Calculated properties

WPd2 (Immm), +2% biaxial strain in the (001) plane / HSEsol / theoretical band gap E_g 0.00 eV
Al4BAs5 (R3m, #160) / DD-r2SCANH / theoretical band gap E_g 1.17 eV
RhLi3O4 (Cmmm, #65), under biaxial strain of +2% in the (010) plane / HSE06 hybrid DFT / theoretical band gap E_g 2.21 eV
RuDyAsO (P4/nmm, #129), at the lattice parameters of LaRuAsO / HSE06 hybrid DFT / theoretical band gap E_g 0.00 eV
Si (Ia-3), +3.6% shear strain between [001] and [110] / DFT (PBEsol) / theoretical band gap E_g 0.00 eV [experiment: unstrained Si (Ia-3): band gap = 0.03 eV (far-infrared transmission)]
GaInCdTe2S2 (P1, #1) / PBE0 / theoretical band gap E_g 2.54 eV
AlYO3 (R-3c, #167), under biaxial strain of +1.2% in the (0001) plane / B3PW91 / theoretical band gap E_g 6.93 eV
Si4C3Ge (I-42m, #121), at 7.5 GPa / PBEsol+D3 / theoretical band gap E_g 0.00 eV
Sc2SSe2 (Immm) / HSE12 / theoretical band gap E_g 1.53 eV
LaAuO2 (R-3m), +1% biaxial strain in the (0001) plane / DFT (PBEsol) / theoretical band gap E_g 2.30 eV
InSc3Zn2O8 (R-3m, #166) / sX-LDA / theoretical band gap E_g 4.50 eV
CrAgO2 (Cmcm, #63) / HSE06 hybrid DFT / theoretical band gap E_g 3.14 eV [experiment: CrAgO2 (R-3m): band gap = 1.68 eV]
K3ClBr2 (P-3m1), at 1.5 GPa / r2SCAN meta-GGA / theoretical band gap E_g 5.38 eV
Ta2NbB4 (Immm) / DFT-LDA / theoretical band gap E_g 0.00 eV
Ga2In3P2As3 (R3m, #160) / r2SCAN meta-GGA / theoretical band gap E_g 0.32 eV
SrBa2O3 (Immm, #71), +1.5% uniaxial strain parallel to [010] / DD-r2SCANH / theoretical band gap E_g 4.76 eV
VInO4-III, -1.6% uniaxial strain parallel to [100] / PBEsol+DMFT / theoretical band gap E_g 3.84 eV
Zr2Mo2C3 (R-3m) / HSE06 hybrid DFT / theoretical band gap E_g 0.00 eV
KLaTl2I6 (R3) / HSE06 hybrid DFT / theoretical band gap E_g 3.90 eV
NaCs2AsCl6 (Fm-3m, #225) / TASK / theoretical band gap E_g 4.01 eV
NaCu4P3 (R-3m) / HSE03 / theoretical band gap E_g 0.00 eV
fluorite-type PtSn2 (Fm-3m), -2.4% biaxial strain in the (110) plane / HSE06 hybrid DFT / theoretical band gap E_g 0.00 eV
NaSbS2 (Pm, #6) / WC (remark: doubtful: the gap is so narrow that the bands may be crossed or inverted) / theoretical band gap E_g 0.10 eV [experiment: NaSbS2 (monoclinic, C2/c): band gap = 1.73 eV (powder, 300 K, UV-Vis diffuse reflectance)]
Ga2Ag3Ca (Cmmm, #65), under biaxial strain of -1% in the (001) plane / HSE06 hybrid DFT / theoretical band gap E_g 0.00 eV
ordered GaP0.25Sb0.75 (P-4m2, #115) / DFT-LDA / theoretical band gap E_g 0.00 eV
HfZrC2 (Pmmn) / TM / theoretical band gap E_g 0.00 eV
PtGdInGe2 (I-4m2, #119) / HSE06 hybrid DFT / theoretical band gap E_g 0.00 eV
InCdBiCl6 (P312) / DD-r2SCANH / theoretical band gap E_g 5.15 eV
ilmenite NbLiO3, biaxially strained by +1% in the (0001) plane, cell otherwise fixed / DD-RSH-CAM / theoretical band gap E_g 6.88 eV [experiment: unstrained NbLiO3 (R3c): optical gap = 3.81 eV (powder, direct allowed Tauc fit, UV-Visible Tauc plot)]
AlGe3C3N (Pm) / r2SCAN meta-GGA / theoretical band gap E_g 2.22 eV
Ru2ZrHfSb2 (P-4m2, #115), uniaxially strained by +2.4% along [110], zero transverse strain / rVV10 / theoretical band gap E_g 0.00 eV
Zn3Ca2O5 (R3m, #160) / PBE0 / theoretical band gap E_g 3.60 eV